PtSe2, two-dimensional crystal, +4.8% biaxial strain in its plane by PBE → calculated minimum vertical band gap 1.056 eV
monoclinic ordered Ge0.125Si0.875 (space group Pm, #6) by PBE → calculated minimum vertical band gap 0.434 eV
tetragonal AlO3Sc (space group I4/mcm, #140) by PBEsol → calculated minimum vertical band gap 2.759 eV
rhombohedral ordered AlP0.25As0.75 (space group R3m, #160), +1.5% biaxial strain in the (0001) plane by r2SCAN → calculated minimum vertical band gap 2.295 eV
rhombohedral HgMgSeTe (space group R3m, #160) by rSCAN → calculated minimum vertical band gap 0.626 eV
trigonal Hf2O6Sn (space group P-3m1, #164) by LDA (VWN) → calculated minimum vertical band gap 2.953 eV
orthorhombic LaNaO6Zr2 (space group Pmm2, #25), at 9 GPa by HSE06@PBE → calculated minimum vertical band gap 5.575 eV
rhombohedral ordered Al0.5Ga1.5O3 (space group R3, #146), +1.6% biaxial strain in the (10-10) plane by mBJ → calculated minimum vertical band gap 5.261 eV; vs experiment: Al0.5Ga1.5O3 (alloy, monoclinic beta, C2/m): band gap 5.15 eV (film, XPS energy loss onset)